Within r²SCAN, harmonic, ThPa3Co4Sn4 (P-43m, No. 215) is found to have a minimum optical phonon frequency at q = 0 (r2SCAN, imaginary given as negative) of 32 1/cm, a highest q = 0 phonon frequency from the analytic part of the r2SCAN dynamical matrix of 208 1/cm, a lowest r2SCAN phonon frequency at zone-boundary points q = G/2 (negative if imaginary) of 31 1/cm, a phonon ω_min (r2SCAN, negative if imaginary, else 0) of 0 1/cm, a highest frequency in the r²SCAN phonon dispersion of 208 1/cm and an average phonon frequency (r2SCAN) of 121 1/cm. InVO4 (indium vanadate) (I4_1/amd, No. 141) was studied in r²SCAN, harmonic, where its minimum optical phonon frequency at q = 0 (r2SCAN, imaginary given as negative) equals 47 1/cm, its highest q = 0 phonon frequency from the analytic part of the r2SCAN dynamical matrix equals 927 1/cm, its lowest r2SCAN phonon frequency at zone-boundary points q = G/2 (negative if imaginary) equals 27 1/cm, its phonon ω_min (r2SCAN, negative if imaginary, else 0) equals -22 1/cm and its highest frequency in the r²SCAN phonon dispersion equals 969 1/cm. When InVO4 (Cmcm) is measured, the highest zone-centre phonon is 918 cm⁻¹ (Raman). LaCu2In (Fm-3m) was studied in r²SCAN, harmonic, where its minimum optical phonon frequency at q = 0 (r2SCAN, imaginary given as negative) equals 80 1/cm, its highest q = 0 phonon frequency from the analytic part of the r2SCAN dynamical matrix equals 152 1/cm, its lowest r2SCAN phonon frequency at zone-boundary points q = G/2 (negative if imaginary) equals 7 1/cm, its ω of the most unstable phonon (r2SCAN, imaginary given as negative, 0 if none) equals 0 1/cm, its highest frequency in the r²SCAN phonon dispersion equals 154 1/cm and its average phonon frequency (r2SCAN) equals 96 1/cm. Within r²SCAN, harmonic, Ca2ScAsO6 (R-3, No. 148) is found to have a minimum optical phonon frequency at q = 0 (r2SCAN, imaginary given as negative) of 65 1/cm, a highest q = 0 phonon frequency from the analytic part of the r2SCAN dynamical matrix of 805 1/cm, a lowest r2SCAN phonon frequency at zone-boundary points q = G/2 (negative if imaginary) of 79 1/cm, a phonon ω_min (r2SCAN, negative if imaginary, else 0) of 0 1/cm, a highest frequency in the r²SCAN phonon dispersion of 805 1/cm and an average phonon frequency (r2SCAN) of 364 1/cm.